First-principles data

r2SCAN run on Co4Ni5Pt [Amm2] finished: density of electronic states g(E) within roughly 0.2 eV on either side of the Fermi level = 0.787 states/eV per atom, DOS spin polarization near E_F = -63.38 %, maximum atom-resolved spin moment = 2.018 μ_B
LDA run on ordered TiGe0.4Si0.6 [#10], at 4.5 GPa (remark: doubtful) finished: density of electronic states g(E) within roughly 0.2 eV on either side of the Fermi level = 0.555 states/eV per atom
rev-vdW-DF2 run on Te3Se4 [C2/m], at 3 GPa finished: density of electronic states g(E) within roughly 0.2 eV on either side of the Fermi level = 0.331 states/eV per atom
rMS-RPBEl run on YPt2Pb [P63/mmc] finished: density of electronic states g(E) within roughly 0.2 eV on either side of the Fermi level = 0.503 states/eV per atom
r2SCAN run on RuNiPtIn [F-43m] finished: density of electronic states g(E) within roughly 0.2 eV on either side of the Fermi level = 0.589 states/eV per atom, mean magnitude of the group velocity on the Fermi surface = 3.900 10⁵ m/s, DOS spin polarization near E_F = -28.62 %, maximum atom-resolved spin moment = 1.490 μ_B
MS-PBEl run on VCu2Ge [I4/mmm], +1% uniaxial strain along [110] finished: density of electronic states g(E) within roughly 0.2 eV on either side of the Fermi level = 0.802 states/eV per atom, mean magnitude of the group velocity on the Fermi surface = 3.710 10⁵ m/s
r2SCAN run on Pd3Cu2AuPt2 [#12] finished: density of electronic states g(E) within roughly 0.2 eV on either side of the Fermi level = 0.784 states/eV per atom
r2SCAN run on Cu2SiTe3 [#44] finished: density of electronic states g(E) within roughly 0.2 eV on either side of the Fermi level = 0.116 states/eV per atom, G_VRH = 27.69 GPa, Young's modulus (Voigt–Reuss–Hill average) = 71.74 GPa, isotropic Poisson ratio (VRH) = 0.295, longitudinal wave speed c_L in a polycrystal = 4.081 km s⁻¹, transverse wave speed c_T in a polycrystalline solid = 2.200 km s⁻¹
HSE06 run on PdPt4MgSb [#123], -1.5% biaxial strain in the (001) plane finished: density of electronic states g(E) within roughly 0.2 eV on either side of the Fermi level = 0.244 states/eV per atom
PBEsol run on half-Heusler CuMgSb, -1.5% biaxial strain in the (001) plane finished: density of electronic states g(E) within roughly 0.2 eV on either side of the Fermi level = 0.142 states/eV per atom, energy relative to the unstrained structure = 3.439 meV per atom, mean in-plane stress σ_∥ (positive = tensile) = -1.922 GPa
LDA run on AlZnCoBa [#160], +4.5% biaxial strain in the (11-20) plane finished: density of electronic states g(E) within roughly 0.2 eV on either side of the Fermi level = 0.816 states/eV per atom, mean magnitude of the group velocity on the Fermi surface = 3.120 10⁵ m/s
HISS run on RhIr2CoY2 [#12] finished: density of electronic states g(E) within roughly 0.2 eV on either side of the Fermi level = 0.392 states/eV per atom
LDA run on Cu4Si [#87], -0.5% uniaxial strain along [110] finished: density of electronic states g(E) within roughly 0.2 eV on either side of the Fermi level = 0.254 states/eV per atom
PBEsol run on RhPt4CrP [#123] finished: density of electronic states g(E) within roughly 0.2 eV on either side of the Fermi level = 1.073 states/eV per atom, DOS spin polarization near E_F = 71.02 %, G_VRH = 89.93 GPa, Young's modulus (Voigt–Reuss–Hill average) = 240.8 GPa, elastic stiffness constant C11 = 347.4 GPa, elastic stiffness constant C12 = 227.0 GPa
PBEsol+SOC run on RhKF6 [#148] finished: density of electronic states g(E) within roughly 0.2 eV on either side of the Fermi level = 0.752 states/eV per atom, maximum atom-resolved spin moment = 1.135 μ_B, largest magnitude of the atomic orbital moment μ_L = 0.205 μ_B
LDA run on Cu5Ti [#216], +1% uniaxial strain along [110] finished: density of electronic states g(E) within roughly 0.2 eV on either side of the Fermi level = 0.708 states/eV per atom
vdW-DF2 run on Ti2VNi3 [R-3m], +1% uniaxial strain along [1-100] finished: density of electronic states g(E) within roughly 0.2 eV on either side of the Fermi level = 1.427 states/eV per atom
MS-PBEl run on rock-salt NpN finished: density of electronic states g(E) within roughly 0.2 eV on either side of the Fermi level = 1.886 states/eV per atom, mean magnitude of the group velocity on the Fermi surface = 1.742 10⁵ m/s, DOS spin polarization near E_F = 69.44 %, maximum atom-resolved spin moment = 2.831 μ_B; vs expt.: ordered moment = 1.4 μB (polycrystal, for Np)
LDA run on Ru [#223] finished: density of electronic states g(E) within roughly 0.2 eV on either side of the Fermi level = 1.298 states/eV per atom
PBEsol run on AlNbF3 [#221], on the lattice of NbInF3 finished: density of electronic states g(E) within roughly 0.2 eV on either side of the Fermi level = 1.250 states/eV per atom
r2SCAN run on A15 OsCr3 (remark: doubtful: the average over energy may be far from the value at the Fermi level itself, and can even change the other way) finished: density of electronic states g(E) within roughly 0.2 eV on either side of the Fermi level = 1.194 states/eV per atom
LDA run on Pt5NiGe3 [Amm2] finished: density of electronic states g(E) within roughly 0.2 eV on either side of the Fermi level = 0.281 states/eV per atom
PBEsol run on Al2NiCu2B2 [#65] finished: density of electronic states g(E) within roughly 0.2 eV on either side of the Fermi level = 0.315 states/eV per atom
rMS-RPBEl run on Fe2Pt4SeS3 [Cm] finished: density of electronic states g(E) within roughly 0.2 eV on either side of the Fermi level = 0.516 states/eV per atom
HSE06 run on Ni3Si [#221] finished: density of electronic states g(E) within roughly 0.2 eV on either side of the Fermi level = 0.329 states/eV per atom, mean magnitude of the group velocity on the Fermi surface = 1.933 10⁵ m/s
r2SCAN run on NaCu2LaP2 [P-3m1] finished: density of electronic states g(E) within roughly 0.2 eV on either side of the Fermi level = 0.108 states/eV per atom
MS-B86bl run on AlCo2Ta2 [#127], -1.5% biaxial strain in the (001) plane finished: density of electronic states g(E) within roughly 0.2 eV on either side of the Fermi level = 0.600 states/eV per atom, mean in-plane stress σ_∥ (positive = tensile) = -3.653 GPa
PBEsol run on Au5Ge [C2/m], on the lattice of Pt5Ge finished: density of electronic states g(E) within roughly 0.2 eV on either side of the Fermi level = 0.336 states/eV per atom
OFR2 run on Cu3BiTe4 [I-42m] finished: density of electronic states g(E) within roughly 0.2 eV on either side of the Fermi level = 0.594 states/eV per atom
vdW-DF-cx run on AuRhV [#107], on the lattice of NbRhAu finished: density of electronic states g(E) within roughly 0.2 eV on either side of the Fermi level = 0.889 states/eV per atom, mean magnitude of the group velocity on the Fermi surface = 2.319 10⁵ m/s, DOS spin polarization near E_F = 8.58 %, maximum atom-resolved spin moment = 0.336 μ_B
r2SCAN run on Al2MoTi3 [#123], at 2 GPa finished: density of electronic states g(E) within roughly 0.2 eV on either side of the Fermi level = 0.611 states/eV per atom
r2SCAN run on Co2ZrMg [#225], +4.5% biaxial strain in the (110) plane, other dimensions held finished: density of electronic states g(E) within roughly 0.2 eV on either side of the Fermi level = 0.358 states/eV per atom, mean magnitude of the group velocity on the Fermi surface = 2.941 10⁵ m/s, mean in-plane stress σ_∥ (positive = tensile) = 12.19 GPa